Computed values

Cd2HgTe3 (Cmc21), (110) surface, 13.8 Å film by DFT (LDA) => IP 5.4 eV
hexagonal Al3PtY3Si2 (#189), (10-10) facet, film thickness 17.8 Å by hybrid DFT (HSE06) (remark: doubtful: it includes the strain energy of another functional's geometry) => surface energy σ 1.2 J m-2
Ru2IrSi3 (P4/mmm), neutral Ru vacancy, 24-atom cell, from the pure elements by hybrid DFT (HSE06) (remark: doubtful: it includes the strain energy of another functional's geometry) => formation energy E_f 1.9 eV
trigonal platinum ditelluride (#164) by DFT (r2SCAN) => atomic volume 26 Å³/atom; vs experiment: volume 24.43 Å³/atom (diffraction)
Ni12AlAs3 (P4/mmm), Co substituting for Ni (site 3 of 5), 8.33% Co by HISS => DOS within ~0.4 eV of E_F 0.256 states/eV per atom, spin polarisation of the electronic states near the Fermi level 12.22 %, net magnetic moment of the simulation cell (spin only) 6.829 Bohr magnetons, maximum local spin moment 1.834 Bohr magnetons
trigonal NbZrHf2S8 (#164), Sb substituting for S (Sb_S) (site 1 of 4), 1 of 24 replaced by r2SCAN+D3(BJ) => DOS within ~0.4 eV of E_F 0.290 states/eV per atom
epsilon-Al8Fe5, Au substituting for Al (Au_Al) (12-fold site), 1 of 16 replaced by DFT (PBEsol) (remark: doubtful) => net magnetic moment of the simulation cell (spin only) 15.27 Bohr magnetons
LaYOs4 (F-43m), neutral La vacancy, 48-atom cell, from the pure elements by hybrid DFT (HSE06) (remark: doubtful: it includes the strain energy of another functional's geometry) => formation energy E_f 3.8 eV
tetragonal Al2GaInN4 (#121), Mg substituting for Al (Mg_Al), 1 of 8 replaced by DFT (r2SCAN) => substitutional energy 3.2 eV
hexagonal SnRhZr (#190), Ir substituting for Rh (Ir_Rh) (9-fold site), 1 of 12 replaced by vdW-DF2 (remark: doubtful: it includes the strain energy of another functional's geometry) => substitutional energy 0.1 eV
tetragonal BeNaP (#129), (100) facet, film thickness 11.2 Å by r2SCAN+D4 => surface energy σ 0.7 J m-2
Ta2VRh (P42/mmc), Ti substituting for Ta, 1 in 16 by hybrid DFT (HSE06) => DOS within ~0.4 eV of E_F 0.515 states/eV per atom